β-CuCNS in R3m, +0.8% [11-20] uniaxial strain | GLLB-SC | hole mass (harmonic mean over directions): 0.728 m_e
NbRh2 in Fd-3m | HSE06 hybrid DFT | lowest optical phonon at the zone centre (negative if imaginary): -141.3 cm⁻¹
hafnium germanate (HfGeO4) in Cmmm, under biaxial strain of -2.4% in the (100) plane | r2SCANh | computed band gap: 3.30 eV
Pb6SnS3Se4 in Cm | HSE06 hybrid DFT | computed band gap: 0.45 eV
MgMnCoPt in F-43m | DFT (PBEsol) | bulk modulus: 159 GPa
LuCoGe3 in I4mm | SevenNet-l3i5 (machine-learned potential) | shear modulus (Hill average): 13.57 GPa | Young's modulus (Hill average): 38.96 GPa | elastic constant C11: 134.3 GPa | elastic constant C12: 88.25 GPa | elastic constant C13: 87.30 GPa | elastic constant C33: 116.1 GPa
BaCo4O7 in P63/m | SevenNet-0 (machine-learned potential) (remark: not the ground state) | volume: 12.6 Å³ per atom
SrAg2AuGa4 in I4/mmm | r2SCAN meta-GGA | computed band gap: 0.00 eV
La2PdAuAg4 in P1, P1 ordering, 67% unlike pairs | DFT (PBEsol) | density of states within about 0.4 eV of the Fermi level: 0.360 states/eV per atom | energy relative to the C2 order: 1.297 meV/atom
Mg4BC in P-3m1, P-3m1 order with 0% unlike pairs | r2SCAN meta-GGA | formation energy: 0.26 eV per atom
LiCd2InSe4 in I-42m | r2SCAN meta-GGA | computed smallest direct gap: 1.643 eV
Gd6GeTe3Se2 in C2/m | HISS (remark: not the ground state) | density of states within about 0.4 eV of the Fermi level: 0.326 states/eV per atom | spin polarisation near the Fermi level: 7.97 % | largest spin moment on one atom: 7.148 μB
Ca2Ir4CdSi3 in P-4m2 | r2SCAN meta-GGA | volume: 17.6 Å³ per atom
CdIn2S4 in R-3m, on the lattice of CdBi2S4 | rev-vdW-DF2 | computed band gap: 0.53 eV [experiment: unstrained CdIn2S4 (thiospinel, Fd-3m): band gap = 2.3 eV (powder, UV-vis/NIR diffuse reflectance)]
SrAg4Ge3 in P4/mmm | HSE06 hybrid DFT | bulk modulus: 69 GPa
MgLa2SiO6 in R-3 | TM | volume: 11.0 Å³ per atom